Computed values

Task: estimate the r2SCAN result for the Ag(Nb) defect (12-fold site) in monoclinic Nb3B4 (C2/m) (1 out of 15).
Answer: a-axis length 4.584 Å, lattice constant b 14.06 Å, lattice constant c 3.138 Å, mean distance between the dopant and its 12 nearest neighbours 2.511 Å and ΔV_atom/V_atom 0.739 %

Q: What does PBEsol give for triclinic ordered Cd0.25Zn0.75S0.75Se0.25 (P1)?
A: The a-axis length is 3.913 Å, the lattice constant b is 6.782 Å, the lattice constant c is 7.509 Å, the mass density is 4.704 g/cm³, the ⟨d_NN⟩ is 2.361 Å and the average distance from Zn to its 4 nearest neighbors is 2.371 Å.

Task: estimate the r2SCAN result for Se substituting for S in Zr5Pb3S (P63/mcm) (1 in 4).
Answer: a-axis length 8.666 Å, lattice constant c 6.077 Å, mean distance between the dopant and its 6 nearest neighbours 2.725 Å and ΔV_atom/V_atom 0.660 %

Task: estimate the r2SCAN result for rhombohedral ordered PbS0.375Se0.125Te0.5 (R-3m).
Answer: a-axis length 8.880 Å and lattice constant c 21.71 Å

Task: estimate the r2SCAN result for hexagonal Na3Ca3AlSb4 (P6_3mc).
Answer: a-axis length 10.03 Å and lattice constant c 7.612 Å
Measurements on Na3Ca3AlSb4 (P63mc) find a = 10.012, c = 7.604 Å (200 K, diffraction).

Task: estimate the PBEsol result for a slab cut parallel to the (10-10) plane of Ca3MnGa3Ge2 (with a thickness of about 12 Å, orientation given in the ordered crystal's own axes).
Answer: a-axis length 4.257 Å, lattice constant b 6.958 Å, ⟨d_NN⟩ 2.753 Å and vertical distance between the top and bottom atoms 11.04 Å

Task: estimate the r2SCAN result for the Li(Ca) defect in monoclinic CaV2O5 (P2_1/m) (1 out of 4).
Answer: a-axis length 4.885 Å, lattice constant b 3.576 Å, lattice constant c 11.29 Å, mean distance between the dopant and its 8 nearest neighbours 2.506 Å and ΔV_atom/V_atom -1.022 %

Task: estimate the r2SCAN result for LaNi2In (Pmma).
Answer: a-axis length 5.269 Å, lattice constant b 4.104 Å and lattice constant c 7.162 Å

Q: What does r2SCAN give for Nb substituting for Ti (next to 2 As and 10 Ti) in Ti3As (I-4) (1 in 24)?
A: The a-axis length is 10.16 Å, the lattice constant c is 5.077 Å, the mean distance between the dopant and its 12 nearest neighbours is 2.947 Å and the ΔV_atom/V_atom is 0.175 %.

Task: estimate the r2SCAN result for the O(N) defect (site 4 of 6) in monoclinic TiVW4N6 (Pm) (1 out of 12).
Answer: a-axis length 5.678 Å, lattice constant b 2.819 Å, lattice constant c 7.512 Å, mean distance between the dopant and its 6 nearest neighbours 2.202 Å and ΔV_atom/V_atom 0.416 %

Q: What does r2SCAN give for La5SnTe4 (I4/m)?
A: The a-axis length is 10.32 Å, the lattice constant c is 6.512 Å, the mass density is 6.333 g/cm³, the ⟨d_NN⟩ is 3.228 Å and the minimum distance between any two atoms is 3.199 Å.

Task: estimate the r2SCAN result for the Cd(Au) defect in monoclinic YAu4 (C2/m) (1 out of 24).
Answer: a-axis length 9.559 Å, lattice constant b 4.226 Å, lattice constant c 6.715 Å, mean distance between the dopant and its 12 nearest neighbours 3.017 Å and ΔV_atom/V_atom 0.508 %

Task: estimate the r2SCAN result for Cl substituting for S in Zr3S (Cmcm) (1 in 6).
Answer: a-axis length 3.631 Å, lattice constant b 10.16 Å, lattice constant c 8.515 Å, mean distance between the dopant and its 9 nearest neighbours 2.814 Å and ΔV_atom/V_atom 0.383 %

Q: What does r2SCAN give for rhombohedral Ta2PtAl3 (R-3m)?
A: The a-axis length is 5.148 Å and the lattice constant c is 12.11 Å.

Q: What does r2SCAN give for monoclinic NbTi5C6 (C2/m)?
A: The a-axis length is 5.333 Å, the lattice constant b is 9.240 Å, the lattice constant c is 5.336 Å, the mass density is 5.417 g/cm³, the ⟨d_NN⟩ is 2.164 Å and the angle β between the conventional lattice vectors a and c is 109.5 degrees.

Q: What does r2SCAN give for tetragonal CrMnRh6 (P4/mmm)?
A: The a-axis length is 5.370 Å, the lattice constant c is 3.789 Å, the mass density is 11.01 g/cm³, the ⟨d_NN⟩ is 2.669 Å and the average distance from Cr to its 12 nearest neighbors is 2.674 Å.

Task: estimate the r2SCAN result for Ni8N (Fm-3m).
Answer: a-axis length 7.148 Å, mass density 8.793 g/cm³, ⟨d_NN⟩ 1.994 Å and minimum distance between any two atoms 1.842 Å
Measurements on Ni8N (Fm-3m) find a = 7.25 Å (film, electron diffraction).

Task: estimate the PBEsol result for the Al(Fe) defect in rhombohedral Fe3Se4 (R-3) (1 out of 12).
Answer: a-axis length 9.023 Å, lattice constant c 10.25 Å, mean distance between the dopant and its 9 nearest neighbours 2.566 Å and ΔV_atom/V_atom 1.465 %

Task: estimate the r2SCAN result for the As(O) defect in delafossite YCuO2 (R-3m) (1 out of 14).
Answer: a-axis length 3.551 Å, lattice constant c 17.39 Å, mean dopant–nearest-neighbour distance 2.084 Å and ΔV_atom/V_atom 3.334 %

Task: estimate the r2SCAN result for the Sn(Nb) defect (next to 1 C and 5 N) in monoclinic Ti5Nb3C2N6 (Pm) (1 out of 6).
Answer: a-axis length 5.320 Å, lattice constant b 3.085 Å, lattice constant c 10.15 Å, mean distance between the dopant and its 6 nearest neighbours 2.188 Å and ΔV_atom/V_atom 1.230 %

Task: estimate the r2SCAN result for Fr3As (P63/mmc).
Answer: a-axis length 6.498 Å and lattice constant c 11.56 Å

Q: What does r2SCAN give for Mg2ZrTiO6 (R3)?
A: The a-axis length is 5.175 Å, the lattice constant c is 27.99 Å, the mass density is 4.354 g/cm³, the ⟨d_NN⟩ is 1.968 Å and the average distance from Zr to its 6 nearest neighbors is 2.109 Å.

Q: What does r2SCAN give for the Y(Sc) defect in hexagonal Sc2Fe3Al (P6_3/mmc) (1 out of 12)?
A: The a-axis length is 5.096 Å, the lattice constant c is 8.269 Å, the mean distance between the dopant and its 16 nearest neighbours is 3.043 Å and the ΔV_atom/V_atom is 1.242 %.

Task: estimate the PBEsol result for the Ag(Zn) defect (next to 4 Mn and 8 Zn) in tetragonal MnAuZn6 (P4/mmm) (4.17% Ag substitution).
Answer: a-axis length 3.937 Å, lattice constant c 7.247 Å, mean distance between the dopant and its 12 nearest neighbours 2.715 Å and ΔV_atom/V_atom 0.933 %